compound	space group	system	method	result	measured
FePtPd2	Fm-3m	-	BLYP	net magnetic moment μ 0.99 Bohr magnetons per atom	-
CsCl-type MgY	-	-	DFT-r2SCAN	density of states within about 0.2 eV of the Fermi energy 1.123 states/eV per atom; Fermi-surface average of v<sub>F</sub> 3.595 10⁵ m/s	-
Ti3VSi4	Pmmm	-1.5% biaxial strain in the (010) plane	DFT-PBE	V/N 14.0 Å3/atom	-
S1 Se5 Sn3	R3	+0.75% biaxial strain in the (0001) plane	HSE06@PBE	computed lowest direct bandgap 1.341 eV	unstrained S1 Se5 Sn3 (alloy, P-3m1): optical gap = 1.41 eV (300 K, piezoreflectance)